1. beta-K3AlF6 (space group I4/m): revPBE volume per atom 17.1 Å³ per atom
2. ErPdBi (space group F-43m): LDA volume per atom 23.0 Å³ per atom
3. monoclinic CuF2: vdW-DF-cx volume per atom 11.7 Å³ per atom [experiment: volume = 11.57 Å³/atom (diffraction)]
4. Sn3Hf5 (space group P6_3/mcm): RPBE volume per atom 22.7 Å³ per atom [experiment: volume = 21.79 Å³/atom (diffraction)]
5. Nb3KO8 (space group Cmcm): PBE volume per atom 15.6 Å³ per atom [experiment: volume = 14.91 Å³/atom (diffraction)]
6. B2 AlSc (space group Pm-3m): BEEF-vdW volume per atom 19.1 Å³ per atom
7. B2 RuHf: PET-OMat (a learned potential that was trained on PBE), at its own relaxed structure and not DFT's volume per atom 17.0 Å³ per atom [experiment: volume = 16.77 Å³/atom (diffraction)]
8. spinel WNa2O4: r²SCANh volume per atom 13.3 Å³ per atom [experiment: volume = 13.59 Å³/atom (298 K, diffraction)]
9. AlBr3 (space group P2_1/c): PBE+D3 volume per atom 32.8 Å³ per atom [experiment: volume = 34.16 Å³/atom (293 K, diffraction)]
10. trirutile Ta2CoO6: HSEsol volume per atom 11.2 Å³ per atom [experiment: volume = 11.43 Å³/atom (diffraction)]
11. Sc2CdS4 thiospinel: B3LYP volume per atom 23.1 Å³ per atom
12. alpha-Rh2O3: PBE+D3 volume per atom 10.7 Å³ per atom
13. iridarsenite (IrAs2) (space group P21/c): AM05 volume per atom 17.3 Å³ per atom [experiment: volume = 17.34 Å³/atom (diffraction)]
14. β-NaFeO2-type GaLiS2: r2SCAN volume per atom 20.1 Å³ per atom [experiment: volume = 19.90 Å³/atom (diffraction)]
15. Tl3AsSe3 (space group R3m): AM05 volume per atom 29.0 Å³ per atom [experiment: volume = 28.50 Å³/atom (diffraction)]
16. orthorhombic PbCsBr3: rev-vdW-DF2 (remark: it relaxed far from the starting structure) volume per atom 39.6 Å³ per atom [experiment: volume = 39.83 Å³/atom (diffraction)]
17. wurtzite-stannite CdCu2SiS4: RPBE volume per atom 20.4 Å³ per atom [experiment: volume = 19.24 Å³/atom (diffraction)]
18. fluorapatite (Ca5P3O12F): BLYP volume per atom 13.2 Å³ per atom [experiment: volume = 12.52 Å³/atom (diffraction)]
19. α-MnAs (space group P6_3/mmc): revPBE volume per atom 16.7 Å³ per atom [experiment: MnAs (Pnma): volume = 16.73 Å³/atom (diffraction)]
20. NbCsB2O6 (space group Pmn2_1): AM05 volume per atom 15.0 Å³ per atom [experiment: volume = 14.58 Å³/atom (diffraction)]
21. rocksalt EuS (space group Fm-3m): LDA volume per atom 22.6 Å³ per atom [experiment: volume = 26.58 Å³/atom (diffraction)]
22. monoclinic WO3 (space group P2_1/c): LAK volume per atom 13.5 Å³ per atom [experiment: volume = 13.22 Å³/atom (diffraction)]
23. Ga2BaGe2O8 (space group P2_1/c): LDA volume per atom 15.1 Å³ per atom [experiment: volume = 15.61 Å³/atom (diffraction)]
24. InZr2C MAX phase (space group P6_3/mmc): rev-vdW-DF2 volume per atom 18.2 Å³ per atom
25. copper metaborate CuB2O4: r²SCAN0 volume per atom 8.7 Å³ per atom [experiment: volume = 8.90 Å³/atom (diffraction)]
26. La3Ni (space group Pnma): r²SCAN+D3 volume per atom 29.3 Å³ per atom
27. half-Heusler CoTiSb: B3LYP volume per atom 17.0 Å³ per atom
28. Na2SrGeS4 (space group R3c): r²SCAN-L volume per atom 23.1 Å³ per atom [experiment: volume = 23.15 Å³/atom (296 K, diffraction)]
29. zincblende MgS: r²SCAN+D3 volume per atom 22.4 Å³ per atom [experiment: MgS (Fm-3m): volume = 17.61 Å³/atom (diffraction)]
30. Pb3Zr5 (space group P6_3/mcm): RPBE volume per atom 24.4 Å³ per atom [experiment: volume = 23.04 Å³/atom (diffraction)]
31. K2Hg(CN)4 (space group Fd-3m): r²SCAN+rVV10 volume per atom 23.4 Å³ per atom [experiment: volume = 23.61 Å³/atom (diffraction)]
32. cementite-type Pd3Si: rev-vdW-DF2 volume per atom 14.6 Å³ per atom